compound  symmetry  system  method  volume [Å3/atom]  observed
Al3B5As8  Cm, #8  (010) in-plane biaxial strain of -2%  DFT (LDA)  16.5  -
SrNbO3  P4/mbm  -0.8% uniaxial strain along [001]  DFT (LDA)  12.6  unstrained SrNbO3 (Pnma): volume 13.07 Å³/atom (diffraction)
niobium nitride (NbN)  Fm-3m, #225  under an applied pressure of 9 GPa  PET-OMat-S (machine-learned potential)  10.7  NbN (Fm-3m) at ambient pressure: volume 10.52 Å³/atom (diffraction)
Bi3Fe2AlO9  Cmmm, #65  -  DFT-PBEsol  11.0  -
CFTS (Cu2FeSnS4)  Fmm2, #42  (100) in-plane biaxial strain of +4.5%  PET-OMat-S (machine-learned potential)  21.1  unstrained Cu2FeSnS4 (P-42m): volume 19.84 Å³/atom (diffraction)
InGaAl2O6  R3  -2% biaxial strain in the (10-10) plane  DFT-PBE  9.9  -
dhcp cobalt  -  -  DFT (r2SCAN)  10.7  Co (Fm-3m): volume 11.13 Å³/atom (291 K, diffraction)
Ga3N2As  Imm2, #44  -  PET-MAD-S 1.6 (machine-learned potential)  14.4  -
In2AlGaO6  R3  +0.8% biaxial strain in the (0001) plane  PET-OMAD-S+D3(BJ) (machine-learned potential)  10.8  -
tetragonal lead titanate  -  uniaxial strain ε = +0.5% along [001]  DFT-PBEsol  12.7  unstrained PbTiO3 (P4mm): volume 12.63 Å³/atom (diffraction)
TiTaNb5N7  Cm, #8  -  MACE-MPA-0 (machine-learned potential)  10.8  -
MoReC2S2  P2/m, #10  -  DFT-PBE  14.5  -
TiTa  Pmmn, #59  -  CHGNet 0.3.0 (machine-learned potential)  17.8  -
In2AlAs2Sb  Imm2, #44  uniaxial strain ε = +2.4% along [001]  PET-OMAD-S (machine-learned potential)  28.6  -
SnGe2Se3  Cm, #8  -  DFT-PBEsol  23.7  -
WMoTe4  Pmn2_1, #31  -  PBE+D3(BJ)  24.5  -
CSi2O6  C2  -  MACE-MPA-0 (machine-learned potential)  10.7  -
t-tellurium  -  -  DFT-PBEsol  31.9  volume 33.99 Å³/atom (diffraction)
cadmium sulfide (CdS)  P6_3mc, #186  (10-10) in-plane biaxial strain of +1%  DFT (LDA)  24.6  unstrained CdS (F-43m): volume 24.81 Å³/atom (diffraction)
CdHfSi2O7  C2  -  MACE-MPA-0 (machine-learned potential)  12.6  -
Sn3SiGe4  P3m1, #156  uniaxial strain ε = +3% along [0001]  GFN1-xTB (tight binding)  27.2  -
Zr4TiO10  R-3m  -  SevenNet-l3i5 (machine-learned potential)  11.0  -
Ge2SiC  P-4m2, #115  (001) in-plane biaxial strain of -1%  DFT-PBE  16.8  -
niobium phosphide (NbP)  P-6m2, #187  -  DFT-PBEsol  15.6  -
ZrNbGe4  F222, #22  -  PET-MAD-S 1.6 (machine-learned potential)  17.1  -
hexagonal Laves phase TiFe2  -  -  DFT-PBEsol  12.0  volume 13.00 Å³/atom (diffraction)
Ag2CuIn  P4/mmm, #123  under an applied pressure of 16 GPa  SevenNet-0 (machine-learned potential)  15.5  -
SiSe2  P3121  +1% biaxial strain in the (0001) plane  PET-OMat-S+D3(BJ) (machine-learned potential)  25.0  unstrained SiSe2 (Ibam): volume 28.28 Å³/atom (diffraction)
In5AlAs6  P3m1, #156  -  PBEsol+D3(BJ)  26.9  -
strontium magnesium tungstate (Sr2MgWO6)  Fm-3m, #225  (001) in-plane biaxial strain of +2.4%  PET-MAD-S 1.6 (machine-learned potential)  12.8  -
zinc indium telluride (ZnIn2Te4)  I-4, #82  (001) in-plane biaxial strain of +1.6%  DFT-PBE  35.8  -
HfTa2Nb2C5  Imm2  +1% biaxial strain in the (001) plane  DFT-PBE  11.6  -